Calculated properties

Zr2Nb3SiCN3 (space group Cm) by DFT-PBEsol -> formation energy -0.94 eV per atom
ScInSi2O7 (space group C2) by DFT (LDA) -> formation energy -3.09 eV per atom
O8Sn3Ti (space group P3m1) by SCAN (remark: doubtful: it includes the strain energy of another functional's geometry) -> formation energy -1.83 eV per atom
In2N3Y (space group Immm) by DFT-PBEsol (remark: doubtful: it includes the strain energy of another functional's geometry) -> formation energy -0.53 eV per atom
InGaS2 (space group P63mc), sheet, 1 layer by r2SCAN+D3(BJ) -> formation energy -0.71 eV per atom
NbSTe3W, nanosheet by DFT (LDA) (remark: doubtful: it includes the strain energy of another functional's geometry) -> formation energy -0.36 eV per atom
orthorhombic BaSi2 by DFT (LDA) (remark: doubtful: it includes the strain energy of another functional's geometry) -> formation energy -0.37 eV per atom [observed: formation enthalpy = -140 kJ/mol, or -0.484 eV/atom (powder, Knudsen effusion vapour pressures)]
AsNb2P5Ta3V (space group Cm) by MACE-MPA-0 (machine-learned potential) -> formation energy -0.83 eV per atom
rhombohedral In2O3 by DFT-r2SCAN (remark: doubtful: it includes the strain energy of another functional's geometry) -> formation energy -1.86 eV per atom [observed: formation enthalpy = -1.9193 eV/atom (α, 298 K)]
ordered PtSe1.5Te0.5 (space group P3m1), nanosheet, 1L nanosheet by DFT (LDA) (remark: doubtful: it includes the strain energy of another functional's geometry) -> formation energy -0.33 eV per atom
GaSn (space group I-4m2) by DFT (LDA) (remark: doubtful: it includes the strain energy of another functional's geometry) -> formation energy 0.08 eV per atom
GaHgInTe4 (space group I-4) by AM05 -> formation energy -0.28 eV per atom
ordered Pd2Ge0.5Si0.5 (space group P-6) by DFT-PBE -> formation energy -0.62 eV per atom
MgGeBr6 (space group R3), sheet, 1 layer by DFT-r2SCAN (remark: doubtful: it includes the strain energy of another functional's geometry) -> formation energy -1.07 eV per atom
ordered Sr0.5Ca1.5ZnWO6 (space group P1) by vdW-DF-C09 -> formation energy -2.89 eV per atom
HfO2 (space group Pca21) by DFT-PBE (remark: doubtful: it includes the strain energy of another functional's geometry) -> formation energy -3.53 eV per atom [observed: HfO2 (phase not stated): formation enthalpy = -271 kcal/mol, or -3.92 eV/atom (298 K)]
ordered Mg0.75Cd0.125Hg0.125F2 (space group C2/m) by SevenNet-l3i5 (machine-learned potential) -> formation energy -3.11 eV per atom
Ni2Pt3Ru (space group C2/m) by DFT-PBEsol -> formation energy 0.01 eV per atom
AlGaS3 (space group R3c) by DFT-PBE -> formation energy -0.75 eV per atom
β-SiZr (space group Cmcm) by MACE-MPA-0 (machine-learned potential) -> formation energy -0.94 eV per atom [observed: SiZr (phase not stated): formation enthalpy = -160 kJ/mol]
GeHfN8Si4 (space group P1) by PET-MAD-S 1.6 (machine-learned potential) -> formation energy -1.02 eV per atom
CoGe3Pd2Ti3 (space group Amm2) by WC (remark: doubtful: it includes the strain energy of another functional's geometry) -> formation energy -0.68 eV per atom
HfNbO4 (space group P21/c) by MACE-MPA-0 (machine-learned potential) -> formation energy -3.10 eV per atom
Sn3Si5Ge4 (space group P31m) by MS2 (remark: doubtful: it includes the strain energy of another functional's geometry) -> formation energy 0.15 eV per atom